Simulation summary

Within r2SCAN meta-GGA, Sc₄Mn₄Si₇ (space group I4/mmm) is found to have a formation energy of -0.6 eV/atom. Within r2SCAN meta-GGA, Cr4Al3 (space group I4/mmm) is found to have a shear modulus of 63 GPa and a Young's modulus of 157 GPa. Within r2SCAN+D4, C₂H₆Te₂ (space group C2/c) is found to have a volume of 14 Å³/atom. HAsO3 (space group P21/c) was studied in r2SCAN+rVV10, where its formation energy equals -1.2 eV/atom. Within ab initio molecular dynamics (r2SCAN, at a learned potential's melting point), Ca₄AuGa₃ (space group Pmm2) is found to have a volume of the crystal at the calculated melting point, by ab initio dynamics of 27.03 Å³ per atom. Zr₂Ru₅Si₃(0 2 1) surface (space group Cmc2₁) was studied in r2SCAN meta-GGA, where its surface energy equals 2.3 J/m2. Within r2SCAN meta-GGA, Rb2CoF4 (space group I4/mmm) is found to have a net magnetic moment of 0.0 μB/atom. HfV₃O₉ (space group Ama2) was studied in r2SCAN+U (remark: the magnetic order is undecided), where its net magnetic moment equals 0.1 μB/atom. Within r2SCAN meta-GGA, Sc₃RuC₄ (space group Immm) is found to have a volume of 12 Å³/atom. Experiment gives it a volume of 11.51 Å³/atom (293 K, diffraction). Within r2SCAN+rVV10, Ca₂LaRuO₆ (space group Pc) is found to have a largest atomic moment of 1.59 μB, a magnetisation of 0.00 T and a lead of parallel spins over the best other order of -16 meV per magnetic atom. Within r2SCAN meta-GGA, Li2V6O13 (space group C2/m) is found to have a largest atomic moment of 1.10 μB, a magnetisation of 0.30 T, a size of the spin polarisation at Fermi level of 100 % and a lead of parallel spins over the best other order of 5 meV per magnetic atom. Within r2SCAN meta-GGA, Th₂C (space group Fd3̄m) is found to have a volume of 25 Å³/atom. Within r2SCAN+U, NdVO₃ (space group P2₁/m) (remark: 4f levels left out) is found to have a computed band gap once filled with Li of 0.57 eV. PdSn₄ (space group Ccce) was studied in r2SCAN meta-GGA, where its ratio of the density of states at the Fermi level to its mean on the fuller side equals 0.732 and its mean density of states on the fuller side equals 0.43 per eV per atom. Within r2SCAN+rVV10, Cs2Bi2O5 (space group Imma) is found to have a formation energy of -1.3 eV/atom. Within r2SCAN+rVV10, Pb₇Bi₄Se₁₃ (space group C2/m) is found to have a bulk modulus of 45 GPa. Within r2SCAN meta-GGA, Hf₄IrAg (space group P4/mmm) is found to have a computed band gap of 0.0 eV. LiHC₂O₂ (space group P1̄) was studied in r2SCAN+rVV10, where its bulk modulus equals 43 GPa. Within r2SCAN+U, SnV6O12 (space group P-1) is found to have a net magnetic moment of 0.4 μB/atom. TaCuGa2 (space group P4/mmm) was studied in r2SCAN meta-GGA, where its net magnetic moment equals 0.0 μB/atom. SC16 GaAs (space group Pa3̄) was studied in r2SCAN meta-GGA, where its bulk modulus equals 68 GPa. Experiment gives GaAs (cubic, F-43m) a bulk modulus of 75 GPa. Within r2SCAN meta-GGA, Mn₅Ge₃(112̄2) surface (space group P6₃/mcm) is found to have a work function of 4.3 eV. Ba₃Ga₂O₅F₂(0 0 1) surface (space group I4/mmm) was studied in r2SCAN meta-GGA, where its ionization energy equals 3.7 eV. MnCo₃Ge₂ (space group P3̄m1) was studied in r2SCAN meta-GGA, where its net magnetic moment equals 1.0 μB/atom. Within G0W0 with spin-orbit coupling, Ge₄Te₃Se (space group P2/c) is found to have a computed band gap of 0.5 eV. TbTi₄N₆ (space group Cmcm) was studied in r2SCAN meta-GGA, where its formation energy equals -1.8 eV/atom. La₂Ir₅B₄ (space group Fmmm) was studied in r2SCAN meta-GGA, where its net magnetic moment equals 0.0 μB/atom. Within HSE06 hybrid DFT, BaAl₄Se₇ (space group Pc) is found to have a computed least direct gap of 3.49 eV, a density of 4.09 g/cm³ and an energy above competing phases of 26 meV/atom. beta-MgMoO₄ was studied in G₀W₀@r2SCAN, where its computed excess of the least direct gap over the band gap by G0W0, before the exciton equals 0.04 eV. Ni₂Mn₃O₈ (space group C2/m) (start: HSE06) was studied in spin-polarised G₀W₀@HSE06 (with r2SCAN+U's spin-orbit coupling added), where its band gap by G0W0 from HSE06 with spin-orbit coupling equals 3.16 eV, its splitting of the conduction edge between the spins by G0W0 from HSE06 with spin-orbit coupling equals 0.09 eV and its margin from the conduction edge up to the lowest empty d level by G0W0 from HSE06 with spin-orbit coupling equals 0.00 eV. Within r2SCAN meta-GGA, LaZnSbO (space group P4/nmm) is found to have a volume of 21 Å³/atom. Within r2SCAN+DMFT at 600 K with a fixed double counting, MnCoP2 (space group Pmn21) (double counting: fixed, kelvin: 600) is found to have a magnetic ions' share of the states at the poorer edge of the gap by DMFT, taken as 0 if there is no gap or a wide band sets it of 0.00 %.